Calculated properties

Q: What does DFT (PBE) give for hexagonal Co2Ge [P63/mmc] (remark: doubtful)?
A: The formation enthalpy is -0.1 eV atom⁻¹.

Task: estimate the WC result for wurtzite magnesium monoxide (at 6 gigapascals).
Answer: electron effective mass m* 0.36 m0

Task: estimate the DFT (PBEsol) result for HfTiO4 [P21] (+2% uniaxial strain along [001]).
Answer: strain energy E_s 2.829 meV/atom and uniaxial stress (+ tensile, − compressive) 4.713 GPa

Task: estimate the MACE-MPA-0 (machine-learned potential) result for ScGaB₂N₄ [Amm2].
Answer: polycrystalline shear modulus in the Voigt-Reuss-Hill approximation 60.95 GPa, aggregate Young's modulus Y (VRH) 167.7 GPa, ν_VRH 0.375, longitudinal acoustic velocity (polycrystalline average) 8.348 km s⁻¹, polycrystalline transverse sound velocity 3.730 km s⁻¹ and Debye temperature from elastic constants 599.8 K

Task: estimate the r2SCAN meta-GGA result for W3VSi8 [P2/m].
Answer: density 8.652 g cm⁻³, mean nearest-neighbor separation 2.564 Å, lattice parameter a 4.503 Å, unit-cell parameter b 4.511 Å, length of lattice vector c 7.815 Å and angle β between the conventional lattice vectors a and c 90.15 °

Task: estimate the MACE-MPA-0 (machine-learned potential) result for Zr₃Co₃Ge₂Si [P6̄] (remark: without LO-TO splitting).
Answer: maximum zone-center phonon frequency (no LO-TO splitting) 378 cm⁻¹

Q: What does r2SCAN meta-GGA give for NaKMnF₄ [I4mm]?
A: The electron effective mass m* is 0.56 m0.

Q: What does DFT (PBEsol) give for RbO₃Cl [P2₁/m] (with the lattice vectors of KO₃Cl)?
A: The mean nearest-neighbor separation is 1.754 Å and the average distance from the Rb site to its 9 nearest neighbors is 2.922 Å.

Task: estimate the CHGNet 0.3.0 (machine-learned potential) result for Si₅GeN₈ [Cc] (+2% biaxial (001) strain at constant perpendicular cell length).
Answer: strain energy E_s 10.48 meV/atom and mean in-plane stress σ_∥ (positive = tensile) 7.456 GPa

When unstrained CuGa2 (P4/mmm) is measured, the volume is 15.59 Å³/atom (diffraction).
Q: What does DFT (PBEsol) give for θ-CuGa₂ (-1.5% equibiaxial strain in (001))?
A: The mean atomic volume is 15 A^3/atom.

Task: estimate the DFT-LDA result for RuPd [Pm-3m] (remark: doubtful: it includes the strain energy of another functional's geometry).
Answer: formation enthalpy 0.5 eV atom⁻¹

Task: estimate the PBE+U result for Ba4CuCrO6 [Cmcm].
Answer: formation enthalpy -2.5 eV atom⁻¹

Task: estimate the HSE06@PBE result for Na₂TaNbO₆ [R3].
Answer: computed electronic band gap 6.2 eV

Q: What does PET-MAD-S 1.6 (machine-learned potential) give for Rb₄PF [P6̄m2]?
A: The mean atomic volume is 33 A^3/atom.

Task: estimate the r2SCAN meta-GGA result for Zn₃SSe₂ [P3̄m1].
Answer: density 5.970 g cm⁻³, mean nearest-neighbor separation 2.603 Å, lattice parameter a 3.695 Å, length of lattice vector c 9.084 Å and average distance from the Zn site to its 6 nearest neighbors 2.616 Å

Q: What does DFT (PBEsol) give for In₂GaAlS₆ [P6̄m2]?
A: The lattice parameter a is 3.947 Å, the length of lattice vector c is 15.30 Å, the density is 4.171 g cm⁻³, the mean nearest-neighbor separation is 2.429 Å, the minimum first-shell distance around Ga is 2.279 Å and the longest center-to-vertex distance in the Ga coordination polyhedron is 2.500 Å.